Calculated properties

DFT (r2SCAN) run on TiAu2 in I4/mmm finished: a-axis lattice constant = 3.441 Å, cell length c = 8.604 Å; vs experiment: a = 3.419 Å
PBE0 run on PrPt in Pnma finished: a-axis lattice constant = 7.355 Å, lattice parameter b = 4.691 Å, cell length c = 5.722 Å
RPBE run on ThCr2Si2-type BaPd2As2 in I4/mmm finished: a-axis lattice constant = 4.576 Å, cell length c = 10.712 Å; vs experiment: a = 4.486, c = 10.315 Å (high-temperature form, ThCr2Si2 type)
optB86b-vdW run on Na2SrGeS4 in R3c finished: a-axis lattice constant = 23.519 Å, cell length c = 6.933 Å; vs experiment: a = 23.543, c = 6.946 Å (296 K, diffraction)
RPBE run on sodium trihydrogen selenite in P2_1/c (remark: it relaxed far from the starting structure) finished: a-axis lattice constant = 6.078 Å, lattice parameter b = 5.705 Å, cell length c = 11.921 Å, beta = 116.66 °
r2SCAN0 run on CaZn2N2 in P-3m1 finished: a-axis lattice constant = 3.432 Å, cell length c = 5.949 Å; vs experiment: a = 3.464, c = 6.01 Å (powder X-ray diffraction)
DFT-PBE run on akimotoite (magnesium metasilicate) in R-3 finished: a-axis lattice constant = 4.783 Å, cell length c = 13.723 Å; vs experiment: a = 4.72, c = 13.52 Å (ilmenite)
DFT (r2SCAN) run on YNiAl in P-62m finished: a-axis lattice constant = 7.017 Å, cell length c = 3.811 Å; vs experiment: a = 7.036, c = 3.839 Å (polycrystal, powder X-ray diffraction)
DFT-PBEsol run on inverse Heusler Fe2CoGa finished: a-axis lattice constant = 5.639 Å
RPBE run on alpha-titanium silicon carbide finished: a-axis lattice constant = 3.092 Å, cell length c = 17.839 Å; vs experiment: a = 3.067 Å
DFT-PBEsol run on CuSO4·5H2O in P-1 finished: a-axis lattice constant = 5.901 Å, cell length c = 10.943 Å, α = 77.88 °, beta = 82.20 °, unit cell angle ∠(a, b) = 73.61 °; vs experiment: a = 5.968, b = 6.096, c = 10.637 Å (single crystal, 100 K, single-crystal X-ray diffraction, on the paper's own axes)
optB86b-vdW run on Ti3O5(OH)2 in C2/m finished: a-axis lattice constant = 15.936 Å, lattice parameter b = 3.738 Å, cell length c = 9.447 Å, beta = 98.57 °
PBE0 run on δ-YH2 in Fm-3m finished: a-axis lattice constant = 5.190 Å; vs experiment: a = 5.201 Å (295 K, X-ray diffraction)
DFT (r2SCAN) run on marcasite-type RuSb2 in Pnnm finished: a-axis lattice constant = 5.982 Å, lattice parameter b = 6.716 Å, cell length c = 3.217 Å; vs experiment: a = 5.951, b = 6.674, c = 3.179 Å (diffraction, on the paper's own axes)
vdW-DF3-opt2 run on alpha-K2Hg3Sn2S8 finished: a-axis lattice constant = 19.620 Å, lattice parameter b = 9.950 Å, cell length c = 8.371 Å; vs experiment: a = 19.563, b = 9.853, c = 8.467 Å (293 K, diffraction, on the paper's own axes)
vdW-DF-cx run on cubic silicon hexaboride finished: a-axis lattice constant = 4.134 Å; vs experiment: a = 4.13 Å (diffraction)
revPBE+D3 run on C15 HfCo2 finished: a-axis lattice constant = 6.793 Å; vs experiment: a = 6.908 Å (MgCu2 type)
LAK run on Li2In2GeS6 in Cc finished: a-axis lattice constant = 12.443 Å, lattice parameter b = 7.204 Å, cell length c = 12.405 Å, beta = 110.24 °; vs experiment: a = 12.165, b = 7.084, c = 12.131 Å (single crystal, 296 K, single-crystal diffraction, on the paper's own axes)
DFT-PBE run on K2CuGa3Se6 in C2/c finished: a-axis lattice constant = 11.192 Å, lattice parameter b = 11.222 Å, cell length c = 21.122 Å
vdW-DF-cx run on antifluorite lithium sulfide finished: a-axis lattice constant = 5.707 Å; vs experiment: a = 5.71 Å (fluorite, X-ray diffraction)
r2SCAN+rVV10 run on aluminum oxychloride in Pmmn finished: a-axis lattice constant = 3.142 Å, lattice parameter b = 3.612 Å, cell length c = 7.787 Å; vs experiment: a = 3.61, b = 3.62, c = 7.67 Å (diffraction, on the paper's own axes)
revPBE+D3 run on NaYbP2S6 in P-1 finished: a-axis lattice constant = 6.681 Å, lattice parameter b = 6.939 Å, cell length c = 8.978 Å, α = 88.46 °, beta = 87.12 °, unit cell angle ∠(a, b) = 89.37 °
optB88-vdW run on ordoñezite (zinc antimonate) finished: a-axis lattice constant = 4.728 Å, cell length c = 9.427 Å; vs experiment: a = 4.653, c = 9.28 Å (single crystal, X-ray diffraction)
PBE0 run on Li2ZnGe in F-43m finished: a-axis lattice constant = 6.115 Å; vs experiment: a = 6.123 Å (cubic, single crystal, 298 K, single-crystal X-ray diffraction)